DFT results

According to PET-MAD-S 1.6 (machine-learned potential), GeCuPF [P4/mmm] has an elastic constant C44 of 29.86 GPa, a Poisson's ratio (Hill average) of 0.289, a longitudinal speed of sound in a polycrystal of 5.328 km/s, a transverse speed of sound in a polycrystal of 2.900 km/s and an elastic Debye temperature of 391.8 K. According to MACE-MPA-0 (machine-learned potential), Ca1 O2 Zn1 [R-3m] has an elastic constant C44 of 47.45 GPa, a Poisson's ratio (Hill average) of 0.362, a longitudinal speed of sound in a polycrystal of 6.328 km/s, a transverse speed of sound in a polycrystal of 2.945 km/s and an elastic Debye temperature of 430.4 K. According to PET-OMAD-S (machine-learned potential), ordered MgSe₀.₄Te₀.₆ [R3m] has an elastic constant C44 of 8.89 GPa, a Poisson's ratio (Hill average) of 0.372, a longitudinal speed of sound in a polycrystal of 3.777 km/s, a transverse speed of sound in a polycrystal of 1.703 km/s and an elastic Debye temperature of 183.4 K. At the MACE-MPA-0 (machine-learned potential) level, As2 B1 Ni6 [P-62m] shows an elastic constant C44 of 61.62 GPa, a Poisson's ratio (Hill average) of 0.362, a longitudinal speed of sound in a polycrystal of 5.454 km/s, a transverse speed of sound in a polycrystal of 2.533 km/s and an elastic Debye temperature of 380.6 K. According to PET-MAD-S 1.6 (machine-learned potential), Ga7As2Sb5 [R3m] has an elastic constant C44 of 29.89 GPa, a Poisson's ratio (Hill average) of 0.244, a Vickers hardness (empirical estimate) of 4.936 GPa, a longitudinal speed of sound in a polycrystal of 4.212 km/s, a transverse speed of sound in a polycrystal of 2.450 km/s and an elastic Debye temperature of 269.2 K. According to r2SCAN+rVV10, Mo has an elastic constant C44 of 110.7 GPa, a Poisson's ratio (Hill average) of 0.297, a longitudinal speed of sound in a polycrystal of 6.675 km/s, a transverse speed of sound in a polycrystal of 3.584 km/s and an elastic Debye temperature of 477.0 K. As measured, it has a C44 of 110 GPa (bcc, single crystal, 298 K), a Poisson's ratio of 0.293 (bcc, 298 K), a longitudinal speed of sound of 6.25 km/s (polycrystal, 295 K), a transverse speed of sound of 3.41 km/s (bcc, at 2.25 MHz) and a Debye temperature of 380 K (bcc, 298 K). At the PET-OMat-S (machine-learned potential) level, Ni6 Pd1 Pt1 [P4/mmm] shows an elastic constant C44 of 113.4 GPa. According to SevenNet-0 (machine-learned potential), Hf1 O6 Sr2 Zr1 [P4mm] has an elastic constant C44 of 42.58 GPa, a Poisson's ratio (Hill average) of 0.303, a longitudinal speed of sound in a polycrystal of 6.194 km/s, a transverse speed of sound in a polycrystal of 3.293 km/s and an elastic Debye temperature of 448.6 K.